First-principles data

Formula	Space group	System	experiment	Theory	Remark	Result
Ga6 O12 S1 Sr4	#217	+1.5% biaxial strain in the (001) plane	-	r²SCAN	-	volume 18.9 Å³/atom
Cu3 Ga2 Ni3	#47	-	-	r²SCAN+rVV10	-	volume 11.4 Å³/atom
Cu2TiN2	P-3m1	-	-	HISS	-	elastic constant C33 194.0 GPa; elastic constant C44 91.71 GPa; Poisson's ratio (Hill average) 0.264; longitudinal speed of sound in a polycrystal 6.842 km/s; transverse speed of sound in a polycrystal 3.876 km/s; elastic Debye temperature 594.0 K
arsenic monoselenide	#14	-	AsSe (amorphous): optical gap = 1.55 eV (298 K, photon energy where absorption coefficient is about 8 cm-1, optical transmission)	HSE06+D3(BJ)	-	theoretical band gap 1.82 eV
Ag4 Sn1	#12	-	-	PET-MAD-S 1.6 (machine-learned potential)	doubtful	formation energy 0.03 eV/atom
Cu2 Ge3	#194	-	-	HSE	-	bulk modulus 91 GPa
Al5P4Sb	R3m	+1.5% uniaxial strain along [0001], other dimensions held	-	r²SCAN	-	theoretical band gap 0.18 eV
Sc3CoRh2Pt6	C2/m	-3.6% biaxial strain in the (001) plane, other dimensions held	-	BEEF-vdW	-	net magnetic moment 0.15 μB/atom
Mo2 Re1 S8 V1	#44	+2.4% biaxial strain in the (010) plane, other dimensions held	-	r²SCAN+D3(BJ)	doubtful: the gap is so narrow that the bands may be inverted	mean electron effective mass 0.77 m_e
In5 Ni1	#140	-	-	HSE	-	theoretical band gap 0.00 eV
Pt5 W1	#123	on the lattice of CrPt5	-	r²SCAN+SOC	-	density of states within about 0.2 eV of the Fermi level 1.046 states/eV per atom
bcc palladium	-	-	-	DFT-LDA	-	density of states within about 0.2 eV of the Fermi level 1.194 states/eV per atom; mean Fermi velocity 5.100 10⁵ m/s
TmMn2Sn2	I4/mmm	-	-	r²SCAN	-	density of states within about 0.2 eV of the Fermi level 0.805 states/eV per atom; spin polarisation near the Fermi level -67.52 %; largest spin moment on one atom 3.996 μB
Ge1 Nb2 Pt2 Si1	#26	-	-	DFT-LDA	-	density of states within about 0.4 eV of the Fermi level 0.586 states/eV per atom
Be6CdHgSe8	F-43m	on the lattice of Be6CdHgS8	-	HSE	-	onset of strong absorption (10 per μm) 4.185 eV; reflectance at 589 nm 19.46 %; refractive index at 589 nm 2.579; extinction coefficient at 589 nm 0.000; refractive index at 193 nm 3.502; extinction coefficient at 193 nm 1.225
Ca3MgGe6	Pm	-	-	r²SCAN+SOC	-	theoretical band gap 0.00 eV
Cd2 Pb1 Se2 Te1	#156	-	-	GGA-PBEsol	-	density of states within about 0.2 eV of the Fermi level 0.093 states/eV per atom; shear modulus (Hill average) 25.36 GPa; Young's modulus (Hill average) 66.74 GPa; elastic constant C11 91.71 GPa; elastic constant C12 43.17 GPa; elastic constant C13 46.35 GPa
C6H4F4Br2As2	#2	-	-	r²SCAN+D3(BJ)	-	theoretical band gap 2.23 eV
I4 K1 Sb1	#12	-	-	r²SCAN+D3(BJ)	-	volume 42.9 Å³/atom
ordered Nb0.5Ta0.5Ir3	#187	-	-	LAK	-	volume 15.3 Å³/atom
Co3 Zn1	#44	on the lattice of Rh3Zn	-	r²SCAN	-	density of states within about 0.2 eV of the Fermi level 0.916 states/eV per atom; mean Fermi velocity 2.572 10⁵ m/s; spin polarisation near the Fermi level -70.18 %; largest spin moment on one atom 1.980 μB
Hg1 Pb5 S3 Te3	#156	-	-	TM	-	theoretical smallest direct gap 0.500 eV
Cs4 K2 P1 Sb1	#187	+2% uniaxial strain along [0001]	-	HSE	-	mean electron effective mass 0.20 m_e
Na2TlSbO4	I-42m	-	-	SevenNet-l3i5 (machine-learned potential)	doubtful: the cell is unstable against strain in DFT	elastic constant C44 15.15 GPa; Poisson's ratio (Hill average) 0.337; longitudinal speed of sound in a polycrystal 3.138 km/s; transverse speed of sound in a polycrystal 1.555 km/s; elastic Debye temperature 198.4 K
S8 Sn1 Ti2 Zr1	#12	-	-	GGA-PBEsol	-	density of states within about 0.4 eV of the Fermi level 0.214 states/eV per atom
Bi6O8S	R-3	-	-	r²SCAN	-	onset of strong absorption (10 per μm) 3.006 eV; reflectance at 589 nm 22.45 %; refractive index at 589 nm 2.801; extinction coefficient at 589 nm 0.000; refractive index at 193 nm 1.845; extinction coefficient at 193 nm 1.555
Ag3BiSe4	I-42m	-2.4% biaxial strain in the (001) plane	-	r²SCAN	-	strain normal to the (001) plane 3.933 %
Al1 Ga2 N3	#36	-	Al1 Ga2 N3 (alloy, P63mc): band gap = 4.09 eV (film, photoluminescence peak)	HSE06@PBE	-	theoretical band gap 4.01 eV
theta-TaN	P-6m2	-2.4% biaxial strain in the (10-10) plane	unstrained TaN (P-6m2): volume = 10.78 Å³/atom (diffraction)	vdW-DF3-opt2	-	volume 10.4 Å³/atom
La1 Mg2 Ni9	#166	-	-	PBEsol+U+SOC	doubtful	net magnetic moment 0.16 μB/atom
As2 Hg1 Sn1	#43	-	-	SevenNet-0 (machine-learned potential)	-	volume 30.1 Å³/atom
Ge1 O3 Si1	#13	on the lattice of SnSiO3	-	SCAN+rVV10	-	theoretical smallest direct gap 3.705 eV